Calculated properties

HSE06 gives As(Se) in chalcopyrite AgInSe2 (substitution level 1/20) a maximum local spin moment of 0.262 μ_B. r2SCAN predicts that Zn(Cu) in AgCuF6 in R-3 (substitution level 1/4) has a maximum local spin moment of 1.048 μ_B. HISS gives Mo(Cu) in 3R-CuLaO2 (substitution level 1/8) (remark: doubtful: differences from other cells or methods may come from unequal k-meshes, smearings or other settings) a maximum local spin moment of 2.554 μ_B. PBEsol gives β-B4NiO7 a maximum local spin moment of 1.599 μ_B. PBEsol predicts that Hf(Lu) (site 2 of 2) in X1-Lu2O5Si (substitution level 1/8) (remark: doubtful: differences from other cells or methods may come from unequal k-meshes, smearings or other settings) has a maximum local spin moment of 0.237 μ_B. Hartree-Fock gives CaCuF5 in C2/c (remark: not the ground state) a maximum local spin moment of 1.779 μ_B. r2SCAN gives the (110) thortveitite-type As2Mn2O7 surface (15.7 Å thick film) (remark: not the ground state; doubtful: the result may have an error that comes from the set-up or the analysis) a maximum local spin moment of 4.417 μ_B. HSE06 gives neutral H(i) in Br5Cs2ITh in I4mm (36 atoms/cell) (remark: doubtful) a maximum local spin moment of 0.856 μ_B. r2SCAN gives Nb(Cu) in 2H-CuO2Sc (substitution level 1/8) (remark: doubtful: differences from other cells or methods may come from unequal k-meshes, smearings or other settings) a maximum local spin moment of 0.835 μ_B. r2SCAN predicts that the (11-20) F6Rb2Rh surface in P-3m1 (11.8 Å thick film) has a maximum local spin moment of 0.680 μ_B. HSE06 gives the (10-10) Co3Pd surface in P6_3/mmc (8.9 Å thick film) (remark: doubtful: the result may owe much to the strain of another method's geometry) a maximum local spin moment of 2.207 μ_B. PBEsol gives spinel Cr2Se4Zn a maximum local spin moment of 2.745 μ_B. Measurements on it find an ordered moment of 3.04 μB (for Cr, 1.5 K, powder neutron diffraction). HISS predicts that LiNa3NpO5 in Cm has a maximum local spin moment of 0.940 μ_B and a mixing energy relative to Na4NpO5 and Li4NpO5 in the I4/m structure of 8.896 meV atom⁻¹. PBEsol+U predicts that CaMg2MnSe4 in Fmmm has a maximum local spin moment of 4.537 μ_B. LDA+U gives the (010) surface of Ca2VO4 in Pbam (13.7 Å film) a maximum local spin moment of 1.024 μ_B. HISS predicts that KLa2MnO5 in Immm has a maximum local spin moment of 3.464 μ_B.